DFT results

Q: What does r²SCAN+rVV10 give for a neutral Pb antisite on the Bi site (site 2 of 3) in triclinic PbBi3Fe3TiO12 [P1] (40-atom cell) (remark: not the ground state; doubtful)?
A: The calculated largest energy gap near the Fermi level is 0.427 eV.

Task: estimate the rMS-RPBEl result for Ga replacing B (4-fold site) in α-KB3H8 (1 in 12).
Answer: calculated largest energy gap near the Fermi level 6.470 eV and calculated occupied-unoccupied gap 6.470 eV

Q: What does AM05 give for a neutral vacancy on the Cd sublattice (site 4 of 4) in monoclinic MgCd2S3 [Cm] (36-atom cell) (remark: doubtful: the moment doesn't fit the electron count, so bands are partly filled on this k-mesh)?
A: The calculated largest energy gap near the Fermi level is 1.723 eV and the calculated occupied-unoccupied gap is 0.000 eV.

Task: estimate the DD-r²SCANH result for rhombohedral CsK2InCl6 [R3].
Answer: calculated largest energy gap near the Fermi level 7.639 eV and calculated occupied-unoccupied gap 7.639 eV

Q: What does DFT-PBEsol give for Ga replacing Hg in monoclinic MgHgZn2Se4 [Cm] (1 in 4)?
A: The calculated largest energy gap near the Fermi level is 0.548 eV and the calculated occupied-unoccupied gap is 0.000 eV.

Task: estimate the r²SCANh result for a neutral O vacancy (2-fold site) in K3NaMo2O8 [P-3m1] (42-atom cell).
Answer: calculated largest energy gap near the Fermi level 2.995 eV and calculated occupied-unoccupied gap 2.995 eV

Task: estimate the hybrid DFT (HSE06) result for BN [P-6m2].
Answer: calculated largest energy gap near the Fermi level 5.681 eV and calculated occupied-unoccupied gap 5.681 eV
When it is measured, the optical gap is 6.04 eV (deep-UV cryogenic micro-photoluminescence of the exciton).

Q: What does hybrid DFT (HSE06) give for Nb replacing Te in monoclinic NaMgLaTeO6 [P2_1/m] (1 in 4)?
A: The calculated largest energy gap near the Fermi level is 4.456 eV, the calculated occupied-unoccupied gap is 0.491 eV, the net μ_spin per cell is 1 μB and the highest spin magnetic moment among all atomic sites is 0.431 μB.

Q: What does DD-r²SCANH give for monoclinic Y4Zn2Ge2AsN7 [Cm] (close pair)?
A: The calculated largest energy gap near the Fermi level is 1.654 eV and the calculated occupied-unoccupied gap is 1.654 eV.

Task: estimate the HSE06+SOC result for Sn replacing Cd in wurtzite CdTe [P6_3mc] (1 in 18).
Answer: calculated largest energy gap near the Fermi level 1.032 eV and calculated occupied-unoccupied gap 1.032 eV
Experimentally, CdTe (P63mc) has a band gap of 1.47 eV (film, UV-Vis absorption).

Q: What does B3LYP give for Cl replacing Se (site 1 of 3) in wurtzite-stannite MgCu2SiSe4 (1 in 16)?
A: The calculated largest energy gap near the Fermi level is 1.385 eV, the calculated occupied-unoccupied gap is 1.385 eV, the net μ_spin per cell is 1 μB and the highest spin magnetic moment among all atomic sites is 0.285 μB.

Q: What does GW (G0W0@r²SCAN) give for triclinic In7GaSe6S2 [P1]?
A: The calculated largest energy gap near the Fermi level is 1.438 eV and the calculated occupied-unoccupied gap is 1.438 eV.

Task: estimate the hybrid DFT (HSE06) result for CaBi2O6 [P-31m].
Answer: calculated largest energy gap near the Fermi level 2.813 eV and calculated occupied-unoccupied gap 2.813 eV

Task: estimate the hybrid DFT (HSE06) result for Mg substituting for Pt (site 3 of 3) in PtS [P42/m] (1 in 16).
Answer: calculated largest energy gap near the Fermi level 1.325 eV and calculated occupied-unoccupied gap 1.325 eV
In experiments on PtS (tetragonal, B17, P42/mmc), the band gap is 0.64 eV (polycrystal, thermal gap, p-type).

Q: What does DFT (LDA) give for a freestanding sheet of NaTaOCl4?
A: The calculated largest energy gap near the Fermi level is 2.721 eV and the calculated occupied-unoccupied gap is 2.721 eV.

Task: estimate the DD-RSH-CAM result for a neutral Ga-on-In antisite (next to 1 In and 3 S) in InGaSTe [Pm] (32-atom cell).
Answer: calculated largest energy gap near the Fermi level 1.399 eV and calculated occupied-unoccupied gap 1.399 eV

Task: estimate the DFT-PBEsol result for Te substituting for Cl (site 1 of 2) in Rb4HCl3 [Cmmm] (1 in 12).
Answer: calculated largest energy gap near the Fermi level 3.342 eV and calculated occupied-unoccupied gap 0.000 eV

Q: What does HSE06+D3(BJ) give for P replacing Se (site 5 of 8) in trigonal ZrSn4S2Se8 [P3m1] (1 in 24)?
A: The calculated largest energy gap near the Fermi level is 0.608 eV, the calculated occupied-unoccupied gap is 0.608 eV, the net μ_spin per cell is 1 μB and the highest spin magnetic moment among all atomic sites is 0.298 μB.

Q: What does hybrid DFT (HSE06) give for triclinic AgAuS2 [P-1]?
A: The calculated largest energy gap near the Fermi level is 0.627 eV and the calculated occupied-unoccupied gap is 0.627 eV.

Q: What does hybrid DFT (HSE06) give for a neutral S vacancy (next to 1 Mg and 3 Y) in Mg2Y3CrS8 [R-3m] (28-atom cell)?
A: The calculated largest energy gap near the Fermi level is 1.158 eV, the net μ_spin per cell is 6 μB and the highest spin magnetic moment among all atomic sites is 3.068 μB.

Task: estimate the hybrid DFT (HSE06) result for a freestanding sheet of Pb3CdSSe3.
Answer: calculated largest energy gap near the Fermi level 1.756 eV and calculated occupied-unoccupied gap 1.756 eV

Task: estimate the r²SCAN+D3(BJ) result for a neutral vacancy on the As sublattice (site 1 of 3) in orthorhombic In4Al2P3As3 [Pmm2] (24-atom cell).
Answer: calculated largest energy gap near the Fermi level 0.445 eV and calculated occupied-unoccupied gap 0.000 eV

Task: estimate the DFT (r2SCAN) result for the neutral Cs self-interstitial in cubic CsCdCl3 (40-atom cell).
Answer: calculated largest energy gap near the Fermi level 2.644 eV and calculated occupied-unoccupied gap 0.000 eV
In experiments on undoped CsCdCl3 (P63/mmc), the optical gap is 4.75 eV (optical absorption).

Task: estimate the hybrid DFT (HSE06) result for Sr substituting for Ba in Ba2Nb2O7 [C2/m] (1 in 6).
Answer: calculated largest energy gap near the Fermi level 5.865 eV and calculated occupied-unoccupied gap 5.865 eV

Task: estimate the hybrid DFT (HSE06) result for monoclinic GaAlBP3 [Cm].
Answer: calculated largest energy gap near the Fermi level 1.553 eV and calculated occupied-unoccupied gap 1.553 eV

Task: estimate the PBE0-1/3 result for Se replacing O in cubic Ra2YOsO6 [Fm-3m] (1 in 18) (remark: not the ground state).
Answer: calculated largest energy gap near the Fermi level 2.965 eV, calculated occupied-unoccupied gap 2.965 eV, net μ_spin per cell 9 μB and highest spin magnetic moment among all atomic sites 1.736 μB

Q: What does DFT (LDA) give for Mg substituting for Zn (site 1 of 3) in Cd3HgZn3Te7 [R3m] (1 in 9)?
A: The calculated largest energy gap near the Fermi level is 0.355 eV and the calculated occupied-unoccupied gap is 0.355 eV.

Q: What does optB88-vdW give for the neutral Sr self-interstitial in trigonal SrCu2GeS4 [P3_221] (24-atom cell)?
A: The calculated largest energy gap near the Fermi level is 1.008 eV and the calculated occupied-unoccupied gap is 1.008 eV.
Experiment gives undoped SrCu2GeS4 (trigonal) a band gap of 2.8 eV.

Task: estimate the DFT (LDA) result for rhombohedral K2ScTlI6 [R3].
Answer: calculated largest energy gap near the Fermi level 2.026 eV and calculated occupied-unoccupied gap 2.026 eV

Q: What does PBE0 give for a neutral vacancy on the N sublattice (next to 3 Sc and 1 Sn) in monoclinic Sc2ZnSnN4 [Pm] (32-atom cell) (remark: doubtful)?
A: The calculated largest energy gap near the Fermi level is 1.371 eV.

Task: estimate the PBEsol0 result for orthorhombic CdO [Pmmn].
Answer: calculated largest energy gap near the Fermi level 1.866 eV and calculated occupied-unoccupied gap 1.866 eV
Experimentally, CdO (Fm-3m) has an optical gap of 2.3 eV.

Task: estimate the PBE0-1/3 result for Bi replacing Zn in wurtzite-derived ZnSiN2 (1 in 8) (remark: doubtful).
Answer: calculated largest energy gap near the Fermi level 2.470 eV